{"formula": "orthorhombic MnGa₂S₄", "sg": "Pna2₁", "experiment": "MnGa2S4 (C2/c): volume = 20.77 Å³/atom (diffraction)", "xc": "r²SCAN", "volume [Å³ per atom]": 22.1}
{"formula": "orthorhombic Rb₂CrF₅", "sg": "Cmcm", "experiment": "Rb2CrF5 (Pnma): volume = 16.11 Å³/atom (diffraction)", "xc": "r²SCAN", "volume [Å³ per atom]": 18.6}
{"formula": "monoclinic Cs₂TlNiO₄", "sg": "C2/m", "xc": "r2SCAN+U", "volume [Å³ per atom]": 21.2}
{"formula": "tetragonal NbMnNi₂Sb₂", "sg": "P4̄m2", "xc": "r²SCAN", "volume [Å³ per atom]": 17.7}
{"formula": "CaSiO3", "sg": "Imma", "experiment": "CaSiO3 (P-1): volume = 12.56 Å³/atom (diffraction)", "xc": "r²SCAN", "volume [Å³ per atom]": 9.1}
{"formula": "tetragonal CsH₄BO₄", "sg": "P4/n", "xc": "GGA-PBE", "volume [Å³ per atom]": 11.6}
{"formula": "Ta3Co2Si2B", "sg": "Cmcm", "xc": "GGA-PBE", "volume [Å³ per atom]": 13.0}
{"formula": "Ca3CoNi8", "sg": "R-3m", "xc": "r²SCAN", "volume [Å³ per atom]": 14.3}
{"formula": "tetragonal ZnBe₄O₅", "sg": "I4̄", "xc": "r²SCAN", "volume [Å³ per atom]": 7.7}
{"formula": "MgBe4TeSe4", "sg": "P21", "xc": "HSEsol", "volume [Å³ per atom]": 19.3}
{"formula": "monoclinic Cd₂Cr₃RhSe₈", "sg": "C2/c", "xc": "r²SCAN", "volume [Å³ per atom]": 22.4}
{"formula": "MnFeAs", "sg": "P-62m", "experiment": "volume = 13.38 Å³/atom (diffraction)", "xc": "r²SCAN", "volume [Å³ per atom]": 13.1}
{"formula": "triclinic RbInSn₂Te₆", "sg": "P1", "xc": "r²SCAN", "volume [Å³ per atom]": 40.8}
{"formula": "hexagonal YTa₂B₆", "sg": "P6/mmm", "xc": "GGA-PBE", "volume [Å³ per atom]": 10.0}
{"formula": "hexagonal SrIr₃Ga₂", "sg": "P6/mmm", "xc": "GGA-PBEsol", "volume [Å³ per atom]": 17.5}
{"formula": "trigonal Cs₂PbF₆", "sg": "P3̄m1", "xc": "r²SCAN", "volume [Å³ per atom]": 19.9}
{"formula": "monoclinic MnF₃", "sg": "C2/c", "experiment": "volume = 12.55 Å³/atom (diffraction)", "xc": "r2SCAN+U", "volume [Å³ per atom]": 12.7}
{"formula": "triclinic NaFe₂F₆", "sg": "P1", "xc": "r2SCAN+U", "volume [Å³ per atom]": 13.1}
{"formula": "tetragonal RbSrBi", "sg": "P4/nmm", "xc": "GGA-PBE", "volume [Å³ per atom]": 48.9}
{"formula": "monoclinic CsNbI₄Cl₂", "sg": "C2", "xc": "HSEsol", "volume [Å³ per atom]": 42.6}
{"formula": "orthorhombic CsAsO₃", "sg": "C222₁", "xc": "r²SCAN", "volume [Å³ per atom]": 20.9}
{"formula": "TlFeBr3", "sg": "Imma", "xc": "r2SCAN+U+rVV10", "volume [Å³ per atom]": 27.8}
{"formula": "hexagonal Ti₃O", "sg": "P6₃22", "experiment": "Ti3O (P-31c): volume = 13.72 Å³/atom (diffraction)", "xc": "r²SCAN", "volume [Å³ per atom]": 13.5}
{"formula": "tetragonal Pb₂W₅O₁₅", "sg": "P4/mbm", "xc": "r²SCAN", "volume [Å³ per atom]": 13.2}